Computed values

O5TiW [I4mm], lattice parameters set to SnWO5 values / TASK (remark: doubtful) / electron effective mass: 0.47 m_e
HgTe [F-43m], lattice parameters set to CdTe values / DFT-PBEsol (remark: doubtful) / longitudinal wave velocity of the polycrystalline aggregate: 2.825 km s⁻¹ / transverse sound velocity vt of the polycrystalline aggregate: 1.283 km s⁻¹ / Debye temperature derived from elastic moduli: 133.1 K; vs measured: unstrained HgTe (F-43m): longitudinal speed of sound 2.76 km/s (298 K), Debye temperature 147.5 K (calorimetric, limit T to 0 K)
HfNbO6Pb2 [P4/mmm] / MACE-MPA-0 (machine-learned potential) / atomic volume: 14.1 A^3/atom
Cr3O12W [Pm] / rev-vdW-DF2 / hole effective mass mh* harmonically averaged over directions: 2.248 m_e
stannite-type Cu2HgSe4Sn, uniaxial [001] strain of +4.5% / DFT-PBEsol / strain energy: 5.148 meV per atom
O6Pb2SnTi [P4mm], uniaxial [100] strain of -1% / DFT-PBEsol / strain energy: 0.955 meV per atom / tension-positive uniaxial stress: -2.156 GPa
Ga2S3 [P61], external pressure of 2 GPa / vdW-DF2 / computed bandgap energy: 2.04 eV; vs measured: Ga2S3 (Cc) at ambient pressure: band gap 3.2 eV
SnSi3O8 [Cmmm], Cmm2 order / SevenNet-l3i5 (machine-learned potential) / energy relative to the Cmmm ordering: 0.000 meV per atom
Cd2STe [P3m1], (0001) in-plane biaxial strain of +4.5% / MACE-MPA-0 (machine-learned potential) / strain energy: 24.27 meV per atom / average in-plane stress (tensile positive): 2.589 GPa
CdHg6Se2Te5 [R3m] / DFT-PBE / formation energy from the elements: -0.21 eV atom⁻¹
BiBr6CuK2 [Fm-3m], external pressure of 2 GPa / RPBE / electron effective mass: 0.29 m_e
Au3Cd2 [P-3m1] / SevenNet-0 (machine-learned potential) / elastic tensor component C11: 92.92 GPa / elastic tensor component C12: 87.98 GPa / elastic tensor component C13: 63.16 GPa / elastic tensor component C33: 116.0 GPa / elastic tensor component C44: 9.69 GPa
GaInSe2, sheet / PET-OMat-S (machine-learned potential) / lowest ω_opt(Γ) (< 0 if imaginary): 40.21 1/cm
AgCu2In [P3m1] / vdW-DF-cx / Fermi-surface average of vF: 9.521 10⁵ m/s
BNNiP [P-6m2], (0001) in-plane biaxial strain of +2.4% / DFT-PBE / density of states within about 0.2 eV of the Fermi energy: 0.577 states/eV per atom
CdO6Sn2Zn [R3], uniaxial strain ∥ [11-20]: -1.5%, transverse dimensions constant / DFT (r2SCAN) / mean nearest-neighbour (NN) spacing: 2.053 Å / shortest Sn nearest-neighbour distance: 2.024 Å / longest Sn–X distance (X = first-shell neighbor): 2.132 Å
W [Im-3m] / PBEsol+SOC / bulk modulus B0: 321 GPa; vs measured: bulk modulus 310 GPa (bcc)
AsCs3 [Fm-3m], external pressure of 2 GPa / r2SCAN+D3(BJ)-ATM / lowest ω_opt(Γ) (< 0 if imaginary): 68.17 1/cm / ⟨ε∞⟩: 7.262 / orientationally averaged refractive index in the long-wavelength limit: 2.695 / Δn (ne − no): 0.000
WTiO4 [Cmmm], +2.25% shear strain between [100] and [010] / DFT (r2SCAN) / density of states within about 0.2 eV of the Fermi energy: 0.578 states/eV per atom
CGe4 [I-4m2] / PET-OMat-S (machine-learned potential) / lowest ω_opt(Γ) (< 0 if imaginary): 58.69 1/cm
Cu2HfZr3 [P2/m] / PET-OMat-S (machine-learned potential) / lowest ω_opt(Γ) (< 0 if imaginary): 63.47 1/cm
Cs2F6LaLi [Fm-3m] / DFT-PBEsol / atomic volume: 17.8 A^3/atom
h-NSc [P63/mmc], uniaxial [0001] strain of -2% / DFT-PBEsol (remark: doubtful) / static dielectric constant: 24.3; vs measured: NSc (Fm-3m): static permittivity 29.5 (film, spectroscopic ellipsometry)
MgSiO3 [Imm2], started as Imm2 / DFT-PBEsol / electron effective mass: 0.37 m_e
AgCuTi2 [P4mm], (001) in-plane biaxial strain of -0.75% / DFT (r2SCAN) / electronic density of states at the Fermi level N(EF): 0.580 states/eV per atom / Fermi-surface average of vF: 3.941 10⁵ m/s / strain energy: 0.763 meV per atom / average in-plane stress (tensile positive): -1.063 GPa
AlAs4Ga3 [Pm], (001) in-plane biaxial strain of +2% / DFT-PBEsol / longest Ga–X distance (X = first-shell neighbor): 2.497 Å / strain along the (001) plane normal: -0.838 %
MoRuSi [F-43m] / SevenNet-l3i5 (machine-learned potential) (remark: without LO-TO splitting) / highest phonon wavenumber at q = 0 (without LO–TO splitting): 319 1/cm
tetragonal MgO6Sr2W, (001) in-plane biaxial strain of -1% / HSE06@PBE / computed min. direct gap: 4.868 eV; vs measured: unstrained MgO6Sr2W (I4/m): optical gap 3.6 eV (onset of absorption, approximate)
Au4C3 [R-3m], at 5 GPa / DFT-PBEsol / a: 3.157 Å / lattice constant c: 33.16 Å / mass density: 14.34 g/cm^3 / mean nearest-neighbour (NN) spacing: 2.079 Å / shortest Au nearest-neighbour distance: 2.030 Å / longest Au–X distance (X = first-shell neighbor): 2.250 Å
MoReS8W2 [P3m1], applied [1-100]–[0001] shear of +1.5% / r2SCAN+D3(BJ) / computed bandgap energy: 0.00 eV
Cu2OSe [P-6m2] / DFT-PBEsol / formation energy from the elements: -0.09 eV atom⁻¹
RuNiGe2 [P21/m], +2.4% biaxial strain in the (001) plane / DFT (LDA) / density of states within about 0.2 eV of the Fermi energy: 0.419 states/eV per atom / strain energy: 12.06 meV per atom / average in-plane stress (tensile positive): 5.707 GPa